| compound | symmetry | observed | functional | remark | volume [A^3/atom] |
|---|---|---|---|---|---|
| monoclinic In$_{3}$Ga$_{3}$As$_{2}$P$_{4}$ | Cm | - | MACE-MPA-0 (machine-learned potential) | - | 24.7 |
| orthorhombic Ta$_{2}$O$_{5}$ (tantala) | Cmmm | Ta2O5 (Pmmm): volume 12.73 Å³/atom (diffraction) | PBE | - | 14.1 |
| Te11Se | C2 | - | r2SCAN+D3(BJ)-ATM | - | 34.2 |
| orthorhombic ordered AlP$_{0.5}$As$_{0.5}$ | Pmn2$_{1}$ | - | LDA | - | 21.1 |
| ScCu3In2O6 | C2/m | - | PET-MAD-S 1.6 (machine-learned potential) | - | 13.4 |
| cubic MnNiAlSi | F-43m | - | PBE | - | 11.4 |
| rhombohedral ordered Mg$_{0.5}$Zn$_{0.5}$O | R-3m | - | MACE-MPA-0 (machine-learned potential) | - | 9.9 |
| FeGa3 | P42/mnm | volume 16.12 Å³/atom (diffraction) | MACE-MPA-0 (machine-learned potential) | - | 15.8 |
| triclinic ordered Ta$_{0.5}$Nb$_{0.5}$Br$_{2.5}$Cl$_{1.5}$ | P1 | - | PBE+D3(BJ) | - | 27.4 |
| tetragonal MgHg$_{2}$Te$_{3}$ | I-4m2 | - | PBEsol | - | 34.2 |
| Al (aluminum) | - | volume 16.60 Å³/atom (diffraction) | EAM (force field) | - | 16.6 |
| trigonal ordered Al$_{0.5}$Ga$_{0.5}$P | P3m1 | - | PBE | - | 20.9 |
| monoclinic Bi$_{2}$Se$_{3}$ (bismuth(III) selenide) | C2/m | Bi2Se3 (R-3m): volume 28.38 Å³/atom (diffraction) | PET-OMat-S+D3(BJ) (machine-learned potential) | - | 28.4 |
| cubic ordered In$_{0.25}$Ga$_{0.75}$Sb | P-43m | - | WC | - | 30.7 |
| orthorhombic ordered PbHf$_{0.5}$Zr$_{0.5}$O$_{3}$ | Imm2 | - | r²SCAN | - | 14.4 |
| monoclinic Zr$_{2}$CN | C2/m | - | MACE-MPA-0 (machine-learned potential) | - | 12.7 |
| Sr3CaSc2Ru2O12 | R3 | - | SevenNet-l3i5 (machine-learned potential) | - | 12.9 |
| CsCl-type LiHg | - | volume 17.76 Å³/atom (diffraction) | LDA | - | 16.5 |
| monoclinic CoV$_{2}$Se$_{4}$ | C2/m | - | SevenNet-l3i5 (machine-learned potential) | - | 17.0 |
| Fe2CoAl | P4/mmm | - | MACE-MPA-0 (machine-learned potential) | doubtful: it relaxed to a cell whose proportions differ from the given one's by over 8% | 11.9 |
| monoclinic In$_{3}$Ga$_{3}$Sb$_{5}$As | Cm | - | PBEsol | - | 30.5 |
| rhombohedral CoPd | R-3m | - | PBEsol | - | 12.8 |
| monoclinic ordered In$_{0.4}$Ga$_{0.6}$As | C2 | - | PBEsol | - | 24.7 |
| monoclinic ordered In$_{0.25}$Ga$_{0.25}$Al$_{0.5}$As$_{0.25}$Sb$_{0.75}$ | Pm | - | PBEsol | - | 28.6 |